Calculated properties

Pd$_3$Sb$_2$ [Ibam], (010) facet, 5.4 Å thick film by r²SCAN+rVV10 (remark: doubtful) -> electronic density of states near the Fermi level (within about 0.2 eV) 0.682 states/eV per atom
MoPd$_2$Au$_2$ [P-3m1], (10-10) facet, 4.8 Å thick film by vdW-DF3-opt2 -> electronic density of states near the Fermi level (within about 0.2 eV) 0.599 states/eV per atom
Sr$_4$Zn$_3$Ge [Pmm2] by r2SCAN meta-GGA -> unit cell dimension a 4.479 Å, b-axis length 4.662 Å, unit cell dimension c 11.81 Å
Cs2NaTlF6 [Fm-3m], O substituting for F, 4.17% O by DFT-LDA -> total spin moment m$_s$ of the cell 1 Bohr magnetons, largest atomic spin magnetic moment 1.000 Bohr magnetons
SrNbNO$_2$ [P4mm], C substitutional on N, sublattice concentration 1/8 by DFT (PBEsol) (remark: doubtful) -> ΔE$_{sub}$ 4.2 eV
dicobalt boride (Co$_2$B) [I4/mcm], Au substitutional on Co, sublattice concentration 1/16 by PBEsol+DMFT -> largest paramagnetic-state d-shell local moment at long times 0.572 Bohr magnetons, maximum instantaneous local moment of a d shell 1.525 Bohr magnetons
manganese aluminum (MnAl) [Pm-3m] by r2SCAN meta-GGA -> electronic density of states near the Fermi level (within about 0.4 eV) 0.507 states/eV per atom, spin polarization near E$_F$ -39.35 %, largest atomic spin magnetic moment 3.377 Bohr magnetons; vs measured: MnAl (τ, P4/mmm): ordered moment = 1.94 μB (for Mn)
V$_2$Pt [I4/mmm], (101) facet, 12.9 Å thick film by r2SCAN meta-GGA -> mean distance to the closest neighbouring atom 2.537 Å, vertical distance between the film's topmost and bottommost nuclei 11.35 Å, shortest nearest-neighbor distance 2.378 Å
Li2In2STe3 [C2], neutral In vacancy, 32-atom cell, from the pure elements by r²SCAN+D3(BJ) (remark: doubtful: it includes the strain energy of another functional's geometry) -> defect formation enthalpy ΔH$_f$ 3.7 eV
LaPdCd [P-62m], (10-10) facet, 6.6 Å thick film by DFT (PBEsol) -> electronic density of states near the Fermi level (within about 0.2 eV) 0.815 states/eV per atom
SrSbO$_2$Cl [P2$_1$/m] by SCAN+rVV10 -> hole eff. mass (directional harmonic avg.) 1.414 m_e
PdNiCu [I4mm], neutral Cu antisite on the Ni site, supercell size: 27 atoms by DFT (PBEsol) (remark: doubtful) -> total spin moment m$_s$ of the cell 5.162 Bohr magnetons
SrFe$_2$OS$_2$ [Pmmn] by HSE06 hybrid DFT (remark: not the ground state) -> largest atomic spin magnetic moment 3.427 Bohr magnetons; vs measured: ordered moment = 3.31 μB (for Fe, 10 K, neutron powder diffraction)
W8Cr [I4/mmm], (100) surface, 9.4 Å film by r2SCAN meta-GGA -> surface energy 4.2 J m-2
Mg8SiSn3 [Pm-3m], Ga substituting for Sn, 1 in 6 by DFT-LDA (remark: doubtful: it includes the strain energy of another functional's geometry) -> ΔE$_{sub}$ 0.4 eV
BaPdSn3 [I4mm], (100) surface, 9.8 Å film by r2SCAN meta-GGA -> surface energy 0.6 J m-2
HfTiS2Se2 [C2/m] by HSE06+D3(BJ) -> computed largest E$_g$ near the Fermi energy 0.614 eV, computed HOMO-LUMO energy gap ΔE$_{HL}$ 0.614 eV
Sn$_5$Ge$_4$Si [Cm] by r2SCAN meta-GGA -> enthalpy of formation 0.1 eV/atom
Ga2Al3BSb4As2 [Cm] by r2SCAN meta-GGA -> average nearest-neighbor distance for arsenic atoms 2.157 Å, average nearest-neighbor distance for antimony atoms 2.564 Å
In$_4$N$_2$AsSb [Pmm2] by r2SCAN meta-GGA -> unit cell dimension a 3.906 Å, b-axis length 8.032 Å, unit cell dimension c 5.754 Å
ScNi$_4$Au [F-43m] by r2SCAN meta-GGA -> unit cell dimension a 6.755 Å, mass density 10.27 g/cm3, mean distance to the closest neighbouring atom 2.521 Å, Ni–neighbour distance averaged over the 6 closest atoms 2.388 Å; vs measured: a = 6.828 Å (MgSnCu4 type, X-ray powder diffraction)
Ni$_5$As [C2/m], Sb substitutional on As, sublattice concentration 1/6 by N12 -> electronic density of states near the Fermi level (within about 0.4 eV) 1.291 states/eV per atom
Sc$_4$GaGeC$_2$ [P-6m2], (11-20) facet, 4.9 Å thick film by HSE06 hybrid DFT -> electronic density of states near the Fermi level (within about 0.2 eV) 0.092 states/eV per atom
Y$_6$RhIn$_2$ [P-62m], neutral vacancy on the Y sublattice (14-fold site), supercell size: 27 atoms by r²SCAN+SOC -> electronic density of states near the Fermi level (within about 0.4 eV) 1.079 states/eV per atom
BaIrNiSi2 [I-4m2], (100) surface, 6.0 Å film by DFT (PBEsol) -> surface energy 1.3 J m-2
Ti3FeRh2 [P4/mmm] by optB88-vdW -> electronic density of states near the Fermi level (within about 0.2 eV) 0.932 states/eV per atom
ScMo$_2$In$_4$ [I4/mmm] by HSE06 hybrid DFT -> computed band gap 0.0 eV
InSeO3F [P-1], (010) surface, 12.4 Å film by DFT (PBEsol) -> mean distance to the closest neighbouring atom 1.844 Å, vertical distance between the film's topmost and bottommost nuclei 11.24 Å, shortest nearest-neighbor distance 1.685 Å
CaNiSb$_2$ [P4/nmm], (100) facet, 8.6 Å thick film by r2SCAN meta-GGA -> mean distance to the closest neighbouring atom 2.695 Å, vertical distance between the film's topmost and bottommost nuclei 7.414 Å, shortest nearest-neighbor distance 2.463 Å
HfFe$_2$Ge [Fm-3m], (110) facet, 8.4 Å thick film by DFT (PBEsol) -> total magnetic moment per atom 0.2 Bohr magnetons per atom
Sr$_4$Pb$_4$S$_4$TeSe$_3$ [R3m] by WC -> CBM effective mass 0.22 m_e
Hf3V [Fm-3m] by DFT (PBEsol) -> atomic volume 19 A^3/atom